First-principles data

compound, space group, theory, formation enthalpy [eV atom⁻¹], lab value
triclinic CuFe₂V₃O₁₂, "P-1, triclinic", r2SCAN+U, -1.9, -
tetragonal PdCu₅Ga₂, "P-4m2, tetragonal", r²SCAN, -0.2, -
monoclinic Be₃₅PdSe₃₆, "Cm, monoclinic", r²SCAN, -0.8, -
cubic Mg₃Pt₂Ga, "Fd-3m, cubic", r²SCAN, -0.8, -
orthorhombic Ta₂VB₄, "Immm, orthorhombic", PBEsol, -0.8, -
monoclinic Cu₂HgGeSe₂S₂, "C2, monoclinic", HSE06, -0.4, -
LuZnGaO4, C2/m, r²SCAN, -2.6, -
cubic MgCd₁₅Se₁₆, "Im-3m, cubic", B3LYP, -0.6, -
tetragonal CaPd₂Ag, "I4/mmm, tetragonal", r²SCAN, -0.5, -
rhombohedral perovskite praseodymium orthoaluminate, -, r2SCAN+rVV10, -3.6, -
orthorhombic ZnFeRhO₄, "Imma, orthorhombic", HSE06, -1.4, -
orthorhombic Cu₆Al₅, "Cmmm, orthorhombic", r²SCAN, -0.1, -
rhombohedral Al₂(CN₂)₃, "R-3c, rhombohedral", r2SCAN+rVV10, -0.6, -
tetragonal NaInTe₂, "I-42d, tetragonal", r2SCAN+rVV10, -0.7, -
Ho4Pd10Ga21, C2/m, r²SCAN, -0.7, -
orthorhombic Cs₂TiS₃, "Cmcm, orthorhombic", r2SCAN+rVV10, -1.7, -
NaCl-type praseodymium mononitride, -, r²SCAN, -1.5, "formation enthalpy = -321.3 kJ/mol (powder, 298 K, oxide melt solution calorimetry)"
SrSn3O4, P-62c, HSE06, -1.7, -
monoclinic HfZr₂O, "C2/c, monoclinic", LDA, -1.6, -
monoclinic Na₃UTe₄, "P2/c, monoclinic", r²SCAN, -1.1, -
monoclinic Cu₂CdSiTeSe₃, "Cm, monoclinic", r2SCAN+rVV10, -0.4, -
cubic Y₃ScO, "Pm-3m, cubic", r2SCAN+rVV10, -1.2, -
monoclinic Ca₂LaTaO₆, "Pc, monoclinic", r²SCAN, -3.5, -
rhombohedral SrCaZr₇O₁₆, "R3, rhombohedral", r2SCAN0, -3.8, -